DFT results

Task: estimate the r²SCAN result for Mg₃VO₂N₂ [R-3m, #166].
Answer: shear modulus 151 GPa and E 361 GPa

Q: What does r2SCANh give for CuTa₃O₈ [P2₁/c, #14]?
A: The static dielectric constant is 30.2.

Q: What does r²SCAN give for ZrNb₂C₃ [P4/nmm, #129]?
A: The incompressibility is 280 GPa.

Q: What does r2SCAN+rVV10 give for the (001) surface of AgMg2AlSe4 [I-42m]?
A: The surface energy σ is 0.75 J m⁻².

Task: estimate the r²SCAN result for Be₂GeSiP₄ [Pc, #7].
Answer: net magnetic moment μ 0.00 μ_B/atom

Task: estimate the r2SCAN+rVV10 result for InAsS [P2₁/m, #11].
Answer: shear modulus 32 GPa and E 82 GPa

Q: What does phonons at Γ and the response to a field (r2SCAN+rVV10) give for NaInSb₂ [P2₁, #4]?
A: The εs (AMSET input) is 15.9 and the effective phonon energy for polar optical scattering is 15 meV.

Task: estimate the HSE result for Y₃Sn₂SbTe₈ [C2/m, #12].
Answer: theoretical electronic band gap 1.49 eV

Task: estimate the r²SCAN result for TmB2C [R-3m] (remark: 4f moments left out).
Answer: net magnetic moment μ 0.00 μ_B/atom

Task: estimate the PET-OMAD, anharmonic (SCPH), on a structure that the potential relaxed and DFT didn't result for AlSi2As [R3m] (temperature: 300).
Answer: static ω_min in the supercell (SCPH, ML potential, T = 300 K) 58 cm^-1, static ω of the softest cell-doubling phonon (T = 300 K, SCPH, ML potential) 58 cm^-1, static frequency of the lowest-lying zone-centre optic mode, provided it is polar, at 300 K by SCPH with a machine-learning interatomic potential 77 cm^-1, anharmonicity measure σ including zero-point motion at 300 K from SCPH with a machine-learned potential 0.18, vibrational free energy at 300 K from SCPH with a machine-learned potential 14.6 meV per atom and lowest temperature of dynamical stability from SCPH with an MLIP 0.0 K

Task: estimate the r²SCAN result for ThCoSb [F-43m, #216].
Answer: net magnetic moment μ 0.00 μ_B/atom

Task: estimate the r²SCAN result for RuOs₃Si₄ [Im-3m, #229].
Answer: net magnetic moment μ 0.00 μ_B/atom

Task: estimate the r²SCAN result for Be₈BAsSe₂S₆ [P3m1, #156].
Answer: V/N 15.0 Å3/atom

Q: What does anisotropic Eliashberg theory in r2SCAN give for Al₂Ti₅N₈H₂ [P-3m1, #164] (spin-orbit: if heavy)?
A: The anisotropic Migdal–Eliashberg critical temperature Tc (r²SCAN, SOC-corrected where applicable) is 17.3 K.

Task: estimate the r²SCAN result for Li₃Sc₂Ni₂Zn₃Sb₅ [Imm2, #44].
Answer: mass density 5.83 g/cm³, E_compound − E_competing phases 42 meV per atom and E_coh 3.23 eV per atom

Task: estimate the Boltzmann equation in the hybrid HSE06 result for BeI₂ [Fdd2, #43] (temperature: 300).
Answer: average lattice thermal conductivity at 300 K (HSE06) 0.44 W/m·K, HSE06 Boltzmann-transport lattice thermal conductivity κl along the poorest-conducting direction at 300 K 0.29 W/m·K, κL anisotropy (max/min) at 300 K from the HSE06 phonon BTE 1.96, mean relative phonon linewidth at 300 K (BTE, HSE06) 2.80 % and κC/(κP + κC) at 300 K (phonon BTE, HSE06) 23.00 %

Q: What does r2SCAN+rVV10 give for Cs₂PbCdBr₃Cl₃ [R3, #146]?
A: The V/N is 34.0 Å3/atom.

Task: estimate the r2SCAN, for the best-conducting or the mean polarisation result for SrPd₂Zn₂ [I4/mmm, #139].
Answer: energy ħω_pl of the lowest plasma resonance (highest-conductivity or mean polarisation) 6.63 eV

Task: estimate the HSEsol result for RaGeO₃ [P6₃/mmc, #194].
Answer: V/N 14.3 Å3/atom

Q: What does r2SCANh give for Li₂InIrS₄ [R-3m, #166]?
A: The V/N is 17.2 Å3/atom.

Task: estimate the r2SCAN+U result for MoO₃ [I4/m, #87].
Answer: theoretical electronic band gap 3.24 eV
Measurements on MoO3 (orthorhombic alpha-MoO3, Pnma) find a band gap of 3.2 eV.

Q: What does r²SCAN give for MgHf₂ZrN₄ [I4/mmm, #139]?
A: The net magnetic moment μ is 0.00 μ_B/atom.

Task: estimate the HSE06 with spin-orbit coupling where it matters result for tetragonal inverse spinel Mg₂SnO₄ (carriers: electrons).
Answer: me* 0.35 m₀

Task: estimate the r²SCAN result for Ag₂InGaTe₂Se₂ (011) [Pc, #7] (remark: may be polar).
Answer: surface energy σ 0.32 J m⁻²